| Compound | Space group | Case | Functional | Volume [Å³ per atom] | expt. |
|---|---|---|---|---|---|
| 2H-CuInO2 | P63/mmc | +1.6% biaxial strain in the (11-20) plane | PBEsol | 13.9 | unstrained CuInO2 (R-3m): volume = 13.60 Å³/atom (diffraction) |
| RbO$_{3}$Cl | R3m, no. 160 | [1$\bar{1}$00] axis strained uniaxially by +0.8% | PBE | 19.6 | unstrained RbO3Cl (R3m): volume = 17.51 Å³/atom (diffraction) |
| ZrTi$_{3}$N$_{4}$ | Pm$\bar{3}$m, no. 221 | [001] axis strained uniaxially by +1% | RPBE | 10.6 | - |
| Cs$_{2}$Ti$_{4}$Cr$_{2}$O$_{13}$ | C2/m, no. 12 | - | PBE+U | 13.6 | - |
| TiTaCo$_{6}$ | P4/mmm, no. 123 | [100] axis strained uniaxially by +2.4% | EAM (force field) | 12.5 | - |
| InGa$_{7}$P$_{5}$As$_{3}$ | Cm, no. 8 | [010] axis strained uniaxially by -1% | GFN1-xTB (tight binding) | 23.1 | - |
| EuPb$_{3}$ | P4/mmm, no. 123 | - | r²SCAN | 29.9 | EuPb3 (Pm-3m): volume = 29.74 Å³/atom (diffraction) |
| α-CaF$_{2}$ | - | ε$_{biax}$ = -1% in the (111) plane | AM05 | 13.4 | unstrained CaF2 (Fm-3m): volume = 13.59 Å³/atom (298 K, diffraction) |